DFT results

[LDA] HfTi₃V₂N₆ [No. 25]: volume = 9.3 Å³/atom
[PET-OMat-S (machine-learned potential)] Li2CuTlAs2 [R3m], at 10 GPa: volume = 16.9 Å³/atom
[SevenNet-0 (machine-learned potential)] Pb₂SSe [No. 123]: volume = 28.6 Å³/atom
[SCAN] CuPt-ordered GaAlAs2 [R3m]: volume = 22.7 Å³/atom
[GFN1-xTB (tight binding)] SnGe₉Si₆ [No. 156], uniaxial strain ε = -0.5% along [0001]: volume = 23.7 Å³/atom
[PBEsol] HfZr₃O₈ [No. 38], (010)-plane biaxial strain: +1%: volume = 11.2 Å³/atom
[PET-MAD-S 1.6 (machine-learned potential)] MgCd₃ [No. 221]: volume = 21.1 Å³/atom; vs observed: MgCd3 (P63/mmc): volume 21.22 Å³/atom (diffraction)
[PBE] SrSnO3 [P4/mbm]: volume = 13.8 Å³/atom; vs observed: SrSnO3 (Pnma): volume 13.13 Å³/atom (diffraction)
[PBEsol] K₃TaNb₂O₉ [No. 38], (100)-plane biaxial strain: +4.5%: volume = 13.6 Å³/atom
[PBE] Co₄GaGe₃ [No. 26], at 4.5 GPa: volume = 12.9 Å³/atom
[GFN1-xTB (tight binding)] In₅AlP₆ [No. 115], at 6 GPa: volume = 23.8 Å³/atom
[rev-vdW-DF2] Mo4Se5S3 [Cm]: volume = 19.6 Å³/atom